Calculated properties

CoIn₄La [Cmcm, no. 63] / r²SCAN / D(E) averaged from about 0.4 eV below to about 0.4 eV above EF: 0.500 states/eV per atom
La₂Ni₉Y [R3̄m, no. 166] / GGA-PBEsol / atomic volume: 14.3 Å³ per atom
MoO₁₂W₃ [I4mm, no. 107] / GGA-PBEsol / atomic volume: 13.9 Å³ per atom
CdMgTe₂ [Pmn2₁, no. 31] / r²SCAN / atomic volume: 34.5 Å³ per atom
rhombohedral AlLaO₃ [R3̄c, no. 167], +1.2% shear strain between [1-100] and [11-20] / HSE06+BSE / RI at 589 nm (incl. excitons): 2.147; vs measured: unstrained AlLaO3 (R-3c): refractive index 2 (at 1240 nm, spectroscopic ellipsometry)
Ge₄HfPt₄Zr₂ [Immm, no. 71], at 4 GPa / r²SCAN / lattice parameter a: 4.060 angstrom / cell parameter along the b axis: 6.846 angstrom / c: 13.29 angstrom / ρ: 12.87 g/cm³ / average nearest-neighbor distance: 2.560 angstrom / shortest bond length from Zr to its first coordination sphere: 2.913 angstrom
Se₄V₃ [P1̄, no. 2], +1.5% uniaxial strain along [001], other dimensions held / GGA-PBEsol / average nearest-neighbor distance: 2.460 angstrom / shortest bond length from V to its first coordination sphere: 2.414 angstrom / maximum distance from V to its first-shell neighbors: 2.813 angstrom
In₂Lu₆N [Fm3̄m, no. 225], on the lattice of Sc6In2N / HSE / D(E) averaged from about 0.2 eV below to about 0.2 eV above EF: 0.591 states/eV per atom
Co₂Fe₅Ni₅ [C2/m, no. 12] / r²SCAN / atomic volume: 11.2 Å³ per atom
half-Heusler GePdTi / r²SCAN / theoretical smallest direct gap: 1.598 eV
Bi₂CoIn₂Ni [R3m, no. 160] / GGA-PBEsol / atomic volume: 20.9 Å³ per atom
Au₆CoPd [I4/mmm, no. 139] / EAM (force field) / elastic stiffness coefficient c44: 52.66 GPa / VRH Poisson's ratio: 0.406 / aggregate compressional wave velocity VP: 3.562 km/s / S-wave velocity of the polycrystalline material: 1.419 km/s / Debye temperature from elastic constants: 190.1 K
LuSe₅ [Cmcm, no. 63], at 4.5 GPa / vdW-DF-C09 / D(E) averaged from about 0.4 eV below to about 0.4 eV above EF: 0.428 states/eV per atom
CClF₃ [Cmc2₁, no. 36], at 3 GPa / rVV10 / atomic volume: 13.0 Å³ per atom
HS₂Sb [R3m, no. 160] / RPA@r²SCAN / formation energy from the elements: 0.44 eV per atom
O₄SiTi [I4₁/a, no. 88] / GGA-PBEsol / atomic volume: 8.8 Å³ per atom
Nb₆PbS₁₆ [Amm2, no. 38] / optB86b-vdW / D(E) averaged from about 0.4 eV below to about 0.4 eV above EF: 0.361 states/eV per atom
TlSe-type InTe₂Tl / LDA / elastic stiffness coefficient c44: 19.08 GPa / VRH Poisson's ratio: 0.266 / aggregate compressional wave velocity VP: 2.686 km/s / S-wave velocity of the polycrystalline material: 1.516 km/s / Debye temperature from elastic constants: 160.1 K; vs measured: Debye temperature 148 K (TlSe type)
Li₂Lu₂Pd₂SiSn [R3m, no. 160] / GGA-PBEsol / hole effective mass mh* harmonically averaged over directions: 0.243 m₀ / G_VRH: 50.16 GPa / Young's modulus (Voigt–Reuss–Hill average): 129.4 GPa / elastic stiffness coefficient c11: 184.0 GPa / elastic stiffness coefficient c12: 70.21 GPa
Ni3P2 [P-4m2], +2% uniaxial strain along [100] / TM / D(E) averaged from about 0.2 eV below to about 0.2 eV above EF: 0.761 states/eV per atom
B₂Ir₃Pu [P6/mmm, no. 191], +2.4% biaxial strain in the (0001) plane, other dimensions held / GGA-PBEsol / D(E) averaged from about 0.2 eV below to about 0.2 eV above EF: 1.088 states/eV per atom / spin polarization P close to the Fermi level: 88.50 % / maximum site-projected spin moment: 4.856 μB / energy relative to the unstrained structure: 26.69 meV/atom / mean biaxial stress (tension positive): 12.70 GPa
BaCl₄Sr [P4/mmm, no. 123], +1.6% biaxial strain in the (110) plane / HSE / theoretical smallest direct gap: 6.436 eV / hole effective mass mh* harmonically averaged over directions: 1.100 m₀ / energy relative to the unstrained structure: 3.336 meV/atom / mean biaxial stress (tension positive): 1.058 GPa
CaF₆InV [P312, no. 149] / optPBE-vdW / net magnetic moment μ: 0.22 Bohr magnetons per atom
Fe₄MnPt₃ [Pmmm, no. 47] / r²SCAN+SOC / net magnetic moment μ: 2.10 Bohr magnetons per atom
C22H32O4 [P-1] / r²SCAN+D3(BJ) / CBM effective mass: 1.01 m₀
KYbSe2 [P63/mmc] / GGA-PBEsol / CBM effective mass: 0.48 m₀
C₄Cl₄S₃ [P1̄, no. 2], +0.75% biaxial strain in the (001) plane / r²SCAN+D3(BJ) / theoretical Eg: 1.98 eV
S₃SeVW [P3m1, no. 156], at 6 GPa / r²SCAN+D3(BJ) / net magnetic moment μ: 0.15 Bohr magnetons per atom
WMoRuCo5 [C2] / HISS (remark: doubtful: it includes the strain energy of another functional's geometry) / ΔE relative to the Amm2 configuration: -3.765 meV/atom
Al₅Cu₂Ir₂Ni [Cm, no. 8], +3% biaxial strain in the (010) plane / HSE / theoretical Eg: 0.00 eV
HfZrTiSe6 [Cm] / TM (remark: doubtful: it includes the strain energy of another functional's geometry) / formation energy from the elements: -1.31 eV per atom
Na3AlF6 [I4/mmm] / PET-MAD-S 1.6 (machine-learned potential) / lowest ω_opt(Γ) (< 0 if imaginary): -136.0 1/cm